DFT results

nickel monoaluminide(430) in Pm-3m, cubic, unreconstructed stepped surface with (110) terraces, edge termination favoured by PBEsol at midpoint chemical potentials, minimum coordination number 8 (on Al), Al-enriched by 0.5 atoms per period vs. bulk and terraces by DFT-PBEsol (remark: not checked against measurements) => work function 4.6 eV [lab value: NiAl (CsCl structure (B2), Pm-3m): work function = 4.81 eV ((110) face, photoemission low-energy cutoff)]
Al3Sc(111) slab with Al/Sc termination and a C2H5 adsorbate layer, 1.16 nm² of surface per periodic cell by RPBE//rev-vdW-DF2 (remark: not checked against measurements; at best metastable in rev-vdW-DF2; a forced packing, past saturation) => average formation energy per adsorbed species at 12.1 per square nanometre, relative to CH4 and H2 in the gas phase 4.06 eV
bare TiN(100) surface, reaction Ru(dmbd)(CO)3 → Ru(CO)3* + dmbd* (Ru(dmbd)(CO)3 = tricarbonyl(2,3-dimethylbutadiene)ruthenium) at a full inhibitor layer of butanethiol (bound by BuSH → C4H9S* + ½ H2; 5.6 per nm²), less one molecule per cell,, cell footprint 1.78 nm² by r2SCAN+rVV10 (remark: not checked against measurements; from a constrained structure, not a true saddle; the inhibitors move aside, over an unknown barrier; the reference layer relaxed to a lower form) => transition-state energy referenced to the reactants at infinite separation 4.29 eV, transition-state destabilization by the inhibitor (positive if raised), inhibited minus uninhibited surface at their respective best sites 5.35 eV
amorphous indium gallium zinc oxide with an atomic ratio of In:Ga:Zn = 1:1:2, Zn atom (bonded to 4 O at 1.94 to 2.02 Å) (the higher in coupling of 2 such), pristine, quenched model 1 by DFT-r2SCAN (remark: such values missed their lab check; a learned potential made the glass) => C_Q(⁶⁷Zn) 22.1 MHz, EFG tensor asymmetry 0.66
amorphous indium gallium zinc oxide with an atomic ratio of In:Ga:Zn = 1:1:4, random atom, without defects by HSE06 ΔSCF on r2SCAN geometries (remark: not checked against measurements; a learned potential made the glass) => average O 1s binding energy of the 6 sites bonded to 1 Ga and 2 Zn minus the average for O in the defect-free film -0.10 eV, average O 1s binding energy of the 4 sites bonded to 1 Ga and 3 Zn minus the average for O in the defect-free film 0.13 eV, mean shift in O 1s core-electron binding energy (ΔCEBE) across the 4 sites whose first coordination shell is 1 In, 1 Ga and 1 Zn, measured from the O average in the defect-free film -0.11 eV, average O 1s binding energy of the 4 sites bonded to 1 In and 3 Zn minus the average for O in the defect-free film -0.03 eV, avg. ΔBE(O 1s) (4 sites bonded to 4 Zn, vs. mean O BE of the defect-free film) -0.25 eV, mean Zn 2p binding energy of 8 sites minus that of all Zn atoms in the defect-free film 0.03 eV
RhCl2* dissociation to RhCl* + Cl* at the (111) surface of rhodium by harmonic transition-state theory on r2SCAN+rVV10//rev-vdW-DF2 (remark: the same calculation in rev-vdW-DF2 missed its lab check on barriers; the slab's lower magnetic state isn't used) => log10(k_f/s⁻¹) at 200 °C 9.2, log10(k_f/s⁻¹) at 300 °C 9.8, log10(k_f/s⁻¹) at 400 °C 10.2, log₁₀(k_−1/s⁻¹), reverse step, per site with θ = 1 for each reacting adsorbate, T = 300 °C 11.3
N2O* on W(110) by detailed balance with unit sticking on RPBE//rev-vdW-DF2 (remark: the same calculation in rev-vdW-DF2 missed its lab check on binding energies; some starts fell apart, so it may be short-lived) => log10 of the rate constant for desorption in s⁻¹ at 200 °C 12.8, log10 of the rate constant for desorption in s⁻¹ at 300 °C 13.1, log10 of the rate constant for desorption in s⁻¹ at 400 °C 13.4
one cesium atom on free-standing graphene with a double vacancy whose 4 edge atoms are replaced by nitrogen, at the first-order saddle point of the penetration path by r2SCAN+rVV10 => energy penalty for distorting the sheet 4.98 eV
cubic indium monoarsenide in F-43m, cubic, substitutional Sn on the As site, atoms exchanged with reservoirs of the pure elements by r2SCAN+rVV10 with HSE06 band edges (remark: not checked against measurements) => formation energy ΔE_f with the Fermi level at the center of the bandgap 1.74 eV, energetically most favorable charge state, Fermi level halfway between VBM and CBM 0.00 e
single Al atom adsorbed on Cu(111), unreacted on the surface by DFT-PBEsol (remark: the same calculation in r2SCAN+rVV10 missed its lab check) => energy released on adsorbing a free atom from vacuum (positive if exothermic) 3.39 eV
amorphous HfO2 with 6.7 OH per nm², then modified (OH replaced by F: 0.8 per nm²), recoil ejection of HfF from the surface, single trajectory, recoil energy 15.4 eV, whole HfF group kicked along the outward surface normal, 6 Hf–O bonds to the surface, group's Hf atom 1.67 Å below the topmost atom, 1.19 nm² cell, 0 K by r2SCAN molecular dynamics (remark: may be off, as the trajectory didn't conserve energy well; the fragment may still share charge with the slab where its flight was stopped; a learned potential made the glass) => attractive force drawing HfF back to the surface after 137.63 fs 1.25 eV/Å, attractive force drawing HfF back to the surface after 170.62 fs -1.94 eV/Å, attractive force drawing HfF back to the surface after 200.13 fs -0.34 eV/Å, attractive force drawing HfF back to the surface after 228.26 fs 1.44 eV/Å, attractive force drawing HfF back to the surface after 258.12 fs -0.39 eV/Å
a free-standing (001) film of 6 cation layers cut from polar orthorhombic (Pca21) ZrO2, polar axis c, 1×2 cell, with 2 × (OH⁻ added on the positive face and H⁺ added on the negative face), doped with 1 Si for Zr per 53 Å² cell, dopants in the outermost cation layer at the polarization's positive face by one-shot HSE06 on r2SCAN+rVV10 orbitals and geometries (remark: the same calculation in r2SCAN+rVV10 missed its lab check) => E_seg(Si) relative to a mid-film site (negative means segregation is preferred) -1.051 eV per Si
reaction cyclo[C(CH2CH3)(SiCl)CHCHCHCH]* → cyclo[C(CH2CH3)(Si)CHCHCHCH]* + Cl* on Ni/Si-terminated NiSi(010) (axes b < a < c) by harmonic transition-state theory on RPBE//rev-vdW-DF2 => log10(k_f/s⁻¹) at 200 °C 9.1, log10(k_f/s⁻¹) at 300 °C 9.7, log10(k_f/s⁻¹) at 400 °C 10.2, log₁₀(k_−1/s⁻¹), reverse step, per site with θ = 1 for each reacting adsorbate, T = 300 °C 9.5
ZnF2(110) + 1 ZnF2 unit, added Zn atom (originally bonded to 5 F) carrying 1 CH3 (the surface has 1 F fewer), simulation cell with a 1.65 nm² cross-section parallel to the surface by r2SCAN+rVV10 => Bader charge q of the zinc atom 1.09 e, total ligand charge by Bader partitioning -0.29 e, distance the Zn atom is displaced outwards 1.00 Å, minimum bond length of the Zn atom to the surface 1.87 Å, number of bonds still linking the Zn atom to the surface 2
FeSi-type ruthenium monosilicide, Ni in an interstitial position by DD-RSH-CAM (remark: a lower state may be missing; a charge may not be stable; a further charge may be stable; this method missed its lab check) => lowest stable charge state q -2 e
Gd-substituted polar orthorhombic HfO2 with Gd on 6.25% of cation sites and 1.56% of the O sites vacant to compensate it, (111) thin film under +3% biaxial strain, one quasirandom Hf30Gd2O63 supercell by r2SCAN+rVV10 (remark: not checked against measurements; 4f levels left out) => calculated E_gap (counting any defect levels) 3.9 eV
rutile-structured TiO2 with 2 gallium substituted for titanium and 2 interstitially incorporated hydrogen per 8 formula units, energetically preferred among sampled configurations, mechanically free, P1 structure by r2SCAN+rVV10 (remark: not checked against measurements) => mean Ti–X distance (X = bonded atom) 1.941 Å, min. Ti bond length 1.817 Å, effective CN of Ti atoms 5.6, largest titanium shift from the ideal position 0.24 Å, mean Ga–X distance (X = bonded atom) 1.977 Å, min. Ga bond length 1.945 Å
the aqueous half-reaction [WO(OH)(H2O)4]²⁺ + H⁺ + e⁻ ⇌ [W(OH)2(H2O)4]²⁺ by r2SCAN-D4/SMD//B3LYP-D4 with no outer waters (remark: the same calculation in ωB97M-V/SMD missed its lab check; the method's mean absolute error on like measurements is 0.26 V) => standard potential E° vs. SHE -0.66 V
a-Al2O3 with a surface OH coverage of 7.2 per nm², tetrakis(dimethylamido)molybdenum adsorbed on a full inhibitor layer of (dimethylamino)trimethylsilane (bound by SiMe3(NMe2) + H* → SiC3H9* + C2H7N; 2.7 per nm²), less one molecule per cell,, 10 Pa gas pressure, 1.11 nm² cell by transition-state theory on optB88-vdW//r2SCAN+rVV10 (remark: not checked against measurements; one patch of a glass that a learned potential made; the slab has a lower form; with estimated vibrations) => log10 θ_eq of the intact molecule at 250 °C, neglecting reactions -4.2
Si–Si oxidation by HO2⁻(aq) in silicon modeled as the Si(SiH3)2(OH)-SiH3 cluster, stepwise oxidation, etchant concentration 1 mol/L, no extra explicit H2O by ωB97M-V/C-PCM//B3LYP-D4 (remark: this method missed its lab check; with so few waters the separated reactants lie too high, so the etchant seems too reactive) => ΔG_RC relative to isolated reactants (T = 25 °C) -49.9 kJ/mol, first transition-state free energy with respect to infinitely separated reactants (silicon–oxygen bond formation and hydrogen transfer, 25 °C) -7.2 kJ/mol, G(adduct intermediate) − G(separated reactants) at 25 °C -58.6 kJ/mol, second transition-state free energy at 25 °C for silicon–oxygen bond formation with hydrogen transfer and cleavage of the Si–Si and O–O bonds, referenced to infinitely separated reactants -48.5 kJ/mol, Gibbs energy ΔG of the post-reactive complex relative to the reactants at infinite separation (25 °C) -569.2 kJ/mol
wurtzite aluminium nitride in P63mc, hexagonal, vacancy on the Al sublattice, lowest-energy structure taken separately for each charge by DFT-HSE06 (remark: not checked against measurements) => relaxation volume (charge state -2, electron reservoir at the VBM) 5.7 Å³, relaxation volume in charge state -2 with the Fermi level at the conduction band minimum -8.3 Å³, strain derivative of the defect formation energy, dE_f/dε, for biaxial tension in the (001) plane, q = -2, E_F at the VBM -342 meV/%, minimum ∂E_form/∂ε over orientations, uniaxial tension along [100] with lateral relaxation, charge state -2, Fermi level at E_v -139 meV/%, max ∂E_form/∂ε for [100] uniaxial stress, tension positive, maximum taken over orientations, charge state q = -2, ε_F = VBM -113 meV/%
Y,Nb-codoped polar orthorhombic ZrO2 (Pca2₁) with 6.25% Y and 6.25% Nb on the cation sites, (001) thin film under 0% biaxial strain, one quasirandom Zr28Y2Nb2O64 supercell by HSE06 on r2SCAN+rVV10 geometries (remark: not checked against measurements) => calculated E_gap (counting any defect levels) 4.7 eV
tetraboron carbide in Cm, monoclinic, Ti in an interstitial position by DD-RSH-CAM (remark: a lower state may be missing; a charge may not be stable; this method missed its lab check) => most positive stable charge state 4 e
Y-Pd-Zn compound YPdZn in P-62m, hexagonal, DFT-r2SCAN optimised crystal structure by r2SCAN + SOC => average carrier speed at the Fermi level 4.21 ×10⁵ m/s
fluorinated monoclinic ZrO2(-111), with 18.0 F per nm², reaction Zr* + 4 F* + Hacac(g) → Zr vacancy + ZrF3(acac)(g) + HF(g) at a top Zr atom (originally bonded to already come out onto the surface, 6.4 Å from its site, and has 6 F), in a rebuilt form of the surface, 1.33 nm² cell by RPBE//r2SCAN+rVV10 (remark: r2SCAN+rVV10 missed its lab check on which materials etch; the surface has many rebuilt forms, and lower ones may exist; the surface is metastable, as it has a lower form) => ΔE_rxn per atom removed (overall reaction) 1.01 eV
reaction B(OH)2(g) → B(OH)(g) + OH(g) by CCSD(T)//ωB97X-D3(BJ) (remark: not checked against measurements) => bond strength (BDE, 0 K) 4.09 eV
Pd-Ga compound Pd5Ga3 in Pbam, orthorhombic, relaxed using the r2SCAN functional, c the shortest axis and b the longest by HSE06 + Boltzmann transport with a constant mean free path (remark: the same calculation in r2SCAN missed its lab check) => apparent charge-carrier density from the modulus of the mean Hall constant at 295 K 1.86 ×10²² cm⁻³, Hall mobility per nm of mean free path at 295 K 1.87 cm2/V·s
first TS of the aqueous Ge(OH)3-OGe(OH)3 + HF reaction (Ge-O bond breaking, cluster model of GeO2), 3 further explicit waters, etchant at 1 mol/L, associative path; at this point: Ge-F forms by ωB97M-V/SMD//B3LYP-D4 => Ge-O Wiberg bond order (bond to the leaving group) 0.72, IAO atomic charge at the Ge centre 1.76 e, leaving O atom charge (IAO) -0.93 e, bond order (Wiberg) of the nascent Ge–F bond 0.16
slab of Pca2_1 HfO2(111) in contact on both sides with the Si face of short-circuited NiSi2(111) electrodes, 6 cation layers thick, fluorite-type NiSi2 strained to match the film, abrupt interfaces, single domain, polarization relative to cubic fluorite by HSE06 band edges on the r2SCAN+rVV10 line-up (remark: this method missed its lab check; the electrode is strained by up to 6.5%) => electron Schottky barrier height with polarization pointing away from the interface 1.69 eV, electron Schottky barrier height with polarization pointing toward the interface 2.17 eV, φ_Bp at the interface where P points from the electrode into the film 4.47 eV, hole barrier Φ_h at the interface with positive bound polarization charge 3.99 eV
a-InGaZnO4 (cooling rate 270 K/ps), O atom (bonded to 2 In, 1 Ga and 1 Zn; 3.61 Å from the defect) at interstitial H (charge -1; as a hydroxyl; nearest metals Ga at 2.4 Å, In at 2.5 Å, Zn at 2.6 Å, In at 2.7 Å and Zn at 2.7 Å) by HSE06 on r2SCAN geometries (remark: such values missed their lab check; a learned potential made the glass; it may ionize in a larger cell; metals trap two of the electrons, and in HSE06 such forms are almost never as stable as charge +1; includes a lasting rearrangement of the glass) => ¹⁷O QCC (C_Q) -1.37 MHz
one vanadium atom on an unsupported 1H-MoS2 monolayer with two neighbouring sulfur vacancies on the upper side, deposited from above, final relaxed position by r2SCAN+rVV10 => Bader partial charge of vanadium 0.93 e, Hirshfeld spin moment of V 1.56 μB, M_tot 1 μB, shortest vanadium–molybdenum distance 2.49 Å, shortest vanadium–sulfur distance 2.60 Å
amorphous indium gallium zinc oxide with an atomic ratio of In:Ga:Zn = 2:1:1, O atom (bonded to 1 In and 2 Ga; 2.89 Å from the defect) at interstitial H (charge +1; as a hydroxyl; nearest metals Ga at 2.4 Å, In at 2.7 Å, In at 2.8 Å, Ga at 2.9 Å and Zn at 3.0 Å) by DFT-r2SCAN (remark: not checked against measurements; a learned potential made the glass; without the cell's charged background, about 0.2 eV higher per unit of positive charge; with the core hole its sign may differ) => initial-state O 1s core-level shift (CLS) from the mean O binding energy in the defect-free film 0.44 eV, defect-induced initial-state shift in the O 1s binding energy of the same atom 0.00 eV